1. monoclinic Rb4Si2GeCS2 [Cm, #8]: HSE06@PBE theoretical band gap 1.6 eV
2. BaSnRu2O6 [Imm2]: SevenNet-0 (machine-learned potential) volume 13 Å³ per atom
3. 6H-perovskite NaBa3Ru2O9: GGA-PBE (remark: not the ground state) lattice constant a 5.912 Å, lattice constant c 14.69 Å, density 5.835 g/cm³, mean distance to the nearest neighbour 2.146 Å; vs measured: a = 5.873, c = 14.468 Å (293 K, diffraction)
4. monoclinic hafnia: GGA-PBE hole mass (harmonic mean over directions) 2.399 m_e
5. Ge5SiN8 [I-4], -1% biaxial strain in the (001) plane: LAK electron effective mass 0.28 electron masses
6. cubic perovskite LAO: GW (G0W0@PBE) theoretical smallest direct gap 4.968 eV; vs measured: LaAlO3 (perovskite, R-3c): band gap = 5.6 eV
7. hexagonal lanthana (La2O3) [P6/mmm, #191], +1% biaxial strain in the (0001) plane: GGA-PBE energy relative to the unstrained cell 2.486 meV/atom, mean in-plane stress, positive in tension 1.679 GPa
8. monoclinic TiMoS3 [P2_1/m, #11], -2.25% biaxial strain in the (001) plane, other dimensions held: GFN1-xTB (tight binding) (remark: doubtful: it relaxed to a cell whose proportions differ from the given one's by over 8%) density of states within about 0.2 eV of the Fermi level 2.025 states/eV per atom, energy relative to the unstrained cell 6.899 meV/atom, mean in-plane stress, positive in tension -3.029 GPa
9. ZrHfSe4 [P-4m2]: MACE-MPA-0 (machine-learned potential) formation energy -1.0 eV per atom
10. orthorhombic Nb3TiO8 [Cmmm, #65]: r²SCAN bulk modulus 255 GPa
11. tetragonal In2GaAl3P6 [P-4m2, #115], -2% biaxial strain in the (110) plane: r²SCAN volume 22 Å³ per atom
12. trigonal Si6Ge5Sn [P3m1, #156]: PET-OMat-S (machine-learned potential) formation energy 0.1 eV per atom
13. willemite-II silicon nitride, -1.5% uniaxial strain along [111]: HSE06@PBE theoretical smallest direct gap 5.596 eV; vs measured: unstrained Si3N4 (cubic spinel, Fd-3m): band gap = 4.8 eV (powder, soft X-ray absorption and emission spectroscopy)
14. NiCo2S4 [Fd-3m], -2.4% biaxial strain in the (110) plane: GGA-PBEsol volume 14 Å³ per atom
15. hexagonal rubidium antimonide [P6_3/mmc, #194], -3% uniaxial strain along [1-100]: MACE-MPA-0 (machine-learned potential) volume 50 Å³ per atom
16. hexagonal Mn6RuPd [P-6m2, #187], +1.5% biaxial strain in the (0001) plane, other dimensions held: DFT-LDA theoretical band gap 0.0 eV